Fe8Ge2Si9 (P4/mmm, #123) (double counting: fixed, bands: r2scan, kelvin: 600) was studied in r2SCAN+DMFT at 600 K with a fixed double counting, paramagnetic, where its DMFT spectral gap in the paramagnetic state equals 0.0 eV and its m*/m_DFT from DMFT equals 1.12. Within DFT-r2SCAN, Mg2BeSiBPN6 (P1) is found to have a bulk modulus B_0 of 221 GPa. Within DFT-r2SCAN, ZrTiCr2Ge2 (Pmn21, #31) is found to have a bulk modulus B_0 of 118 GPa. Within DFT-r2SCAN, NaBaAlWO6 (P1, #1) is found to have a ρ of 5.71 g/cc, a formation energy ΔE_cp relative to the most competing phases of 62 meV/atom and an atomisation energy per atom of 5.96 eV atom⁻¹. Cs3PrN2 (P-421m, #113) was studied in DFT-r2SCAN, where its average volume per atom equals 59.9 A^3/atom. Experimentally, YZnAsO (P4/nmm) has a band gap of 1.9 eV (optical). YZnAsO (P4/nmm, #129) was studied in r2SCAN+rVV10, where its calculated direct gap E_g^dir equals 1.59 eV. Within DFT-r2SCAN, a (110) slab of FeBeSi (P4/nmm, #129) (no spin) is found to have an E_vac − E_F of 4.77 eV. Within DFT-r2SCAN, Sr2YF7 (R-3, #148) is found to have a ρ of 4.41 g/cc, a formation energy ΔE_cp relative to the most competing phases of 7 meV/atom and an atomisation energy per atom of 5.74 eV atom⁻¹. Within DFT-r2SCAN, SrMo2O4 (P-1, #2) is found to have a ΔE_f of -2.32 eV atom⁻¹. Within r2SCANh, SrBe3O4 (P-62c, #190) is found to have a ΔE_f of -3.00 eV atom⁻¹. Measurements on FeTiO3 (R-3) find a volume of 10.53 Å³/atom (diffraction). ferrous titanate (FeTiO3) (P-1, #2) was studied in r2SCAN+U, where its average volume per atom equals 10.6 A^3/atom. Within DFT-r2SCAN, Mg3MoN4 (P2/c, #13) is found to have a high-frequency dielectric constant ε_∞ (r2SCAN) of 8.42. Within r2SCAN+rVV10, LaNbF7 (P21/c, #14) is found to have a maximum local moment m_max of 0.49 Bohr magnetons and a volume magnetization μ_0M of 0.10 T. Within r2SCAN+U, CaCu3MnTc3O12 (R-3) is found to have a bulk modulus B_0 of 209 GPa. La3Hf4N3 (P-3, #147) was studied in DFT-r2SCAN, where its maximum local moment m_max equals 0.13 Bohr magnetons, its volume magnetization μ_0M equals 0.03 T and its spin polarization ratio at the Fermi energy (absolute value) equals 3 %. BaNb2Ni (P4bm, #100) was studied in DFT-r2SCAN, where its average volume per atom equals 28.6 A^3/atom. BeCrN2 (R3m, #160) was studied in DFT-r2SCAN, where its ΔE_f equals -0.77 eV atom⁻¹. Mn4SiB2 (Cmmm, #65) was studied in DFT-r2SCAN, where its ΔE = E(FM) − E(lowest order, noncollinear included) equals 11 meV per magnetic atom. Cu6ThO8 (Fm-3m, #225) was studied in r2SCAN+U, where its calculated band gap equals 1.09 eV. Ti13Ga3B20 (P-3m1, #164) was studied in DFT-r2SCAN, where its net magnetic moment μ equals 0.00 μ_B/atom. ScPt4Al (I4/mmm, #139) was studied in DFT-r2SCAN, where its ρ equals 15.41 g/cc, its formation energy ΔE_cp relative to the most competing phases equals -1 meV/atom, its atomisation energy per atom equals 6.18 eV atom⁻¹ and its D(E_F) equals 0.26 per eV per atom. Ru3As2 (P-1, #2) was studied in r2SCAN+rVV10, where its ρ equals 10.09 g/cc, its formation energy ΔE_cp relative to the most competing phases equals 121 meV/atom, its atomisation energy per atom equals 5.40 eV atom⁻¹ and its D(E_F) equals 0.43 per eV per atom. perovskite calcium metaplumbate was studied in r2SCAN+rVV10, where its ρ equals 7.24 g/cc, its formation energy ΔE_cp relative to the most competing phases equals 9 meV/atom and its atomisation energy per atom equals 4.78 eV atom⁻¹. Within r2SCAN+rVV10, CaPm2TlN (P4/mmm, #123) is found to have a G of 60 GPa and a Young's modulus of 143 GPa. Within DFT-HSE06, K3AlTa4Si2O17 (C2/m, #12) is found to have a calculated band gap of 3.99 eV. The (100) surface of Pt8ReO4(PO4)(SO4)6 (P2) was studied in DFT-r2SCAN, where its γ_surf equals 0.45 J/m². NiAs-type nickel(II) telluride was studied in DFT-r2SCAN, where its G equals 34 GPa and its Young's modulus equals 92 GPa. A (107) slab of BaMn2SbP (I4mm, #107) was studied in DFT-r2SCAN (remark: may be polar), where its γ_surf equals 0.89 J/m². Within r2SCAN+rVV10, Ru3Se5F2 (Pca21, #29) is found to have a ΔE_f of -0.77 eV atom⁻¹. Within r2SCAN+rVV10, Cu3Ga5P2Se6 (I-43m, #217) is found to have a calculated band gap of 0.74 eV. A (10-13) slab of Hf4VC3P2 (P-3m1, #164) was studied in DFT-r2SCAN, where its γ_surf equals 1.85 J/m². Within DFT-r2SCAN, Mn3MoN4 (P3m1, #156) is found to have a maximum local moment m_max of 3.70 Bohr magnetons, a volume magnetization μ_0M of 0.00 T, a spin polarization ratio at the Fermi energy (absolute value) of 0.00 % and a FM stabilisation energy against the most favourable competing order of -170 meV per magnetic atom.